Computed values

Calculations on PbSi₅ (P3m1) with PBEsol yield a V/N of 23.1 Å3/atom.
With Stillinger-Weber (force field), we obtain for Hg₃ZnCdSeTe₄ (Cm) a V/N of 31.4 Å3/atom.
Experimentally, K2TeCl6 (Fm-3m) has a volume of 28.96 Å³/atom (diffraction). Calculations on cubic K₂TeCl₆ (Fm3̄m) with PET-OMat-S (machine-learned potential) yield a V/N of 31.1 Å3/atom.
Calculations on GaS (P63/mmc) (started as NiAs type) with PBEsol+D3 yield a V/N of 17.2 Å3/atom.
Measurements on unstrained BN (P63/mmc) find a volume of 9.04 Å³/atom (diffraction). Calculations on h-BN (P6₃/mmc) (-0.8% strain applied along the [11̄00] axis) with rev-vdW-DF2 yield a V/N of 8.9 Å3/atom.
With PBEsol, we obtain for NbMo2Se4 (C2/m) (+1% uniaxial strain along [001]) a V/N of 18.3 Å3/atom.
Calculations on GaAl6As5Sb2 (R3m) with GFN1-xTB (tight binding) yield a V/N of 23.1 Å3/atom.
Calculations on SnSSe (P6₃mc) (pressurized to 1 GPa) with r²SCAN+D3(BJ) yield a V/N of 23.4 Å3/atom.
With PBE, we obtain for Fe₅Au₄Ag (Imma) a V/N of 15.1 Å3/atom.
Experimentally, TiPt (Pm-3m) has a volume of 16.26 Å³/atom (diffraction). Calculations on B2 TiPt (Pm-3m) with LDA yield a V/N of 15.1 Å3/atom.
Measurements on Ta3Sn (Pm-3n) find a volume of 18.36 Å³/atom (diffraction). Calculations on A15 Ta₃Sn with PBEsol yield a V/N of 18.2 Å3/atom.
As measured, KYF4 (P32) has a volume of 15.83 Å³/atom (293 K, diffraction). Calculations on KYF4 (R-3m) with LDA yield a V/N of 14.6 Å3/atom.
With MACE-MPA-0 (machine-learned potential), we obtain for GaY2As3 (Cmcm) (at 6 GPa) a V/N of 25.4 Å3/atom.
Calculations on FeNi2 (Cmmm) with SevenNet-0 (machine-learned potential) yield a V/N of 11.1 Å3/atom.
With LDA, we obtain for ScGeBi₃Se₇ (P3m1) a V/N of 25.4 Å3/atom.
With PBE, we obtain for SnSiO₄ (F4̄3m) a V/N of 22.8 Å3/atom.
With MACE-MPA-0 (machine-learned potential), we obtain for In₄PAs₃ (Pc) a V/N of 28.8 Å3/atom.
Experimentally, AlCu (C2/m) has a volume of 14.03 Å³/atom (diffraction). With PBE, we obtain for AlCu (Pm3̄m) (initial symmetry P4/mmm) a V/N of 13.5 Å3/atom.
Calculations on monoclinic Li₂ZrO₃ (biaxial ε∥ = -3%, (001) plane) with MACE-MPA-0+D3(BJ) (machine-learned potential) yield a V/N of 9.6 Å3/atom.
Measurements on unstrained BaSnO3 (Pm-3m) find a volume of 13.87 Å³/atom (diffraction). With PET-OMAD-S (machine-learned potential), we obtain for perovskite BaSnO₃ (biaxial ε∥ = -1%, (111) plane) a V/N of 13.9 Å3/atom.
Calculations on W₂Mo₂Se₃Te₅ (Pm) with PBE+D3(BJ) yield a V/N of 23.0 Å3/atom.
With GFN1-xTB (tight binding), we obtain for AlB₃N₄ (R3m) (pressurized to 4.5 GPa) a V/N of 7.1 Å3/atom.
Calculations on FeHfNb2O8 (P2) with PBE+U yield a V/N of 12.2 Å3/atom.
With EAM (force field), we obtain for PtCu₃Al₄ (P4/mmm) (biaxial ε∥ = -1.5%, (001) plane) (remark: doubtful: it relaxed to a cell whose proportions differ from the given one's by over 8%) a V/N of 14.5 Å3/atom.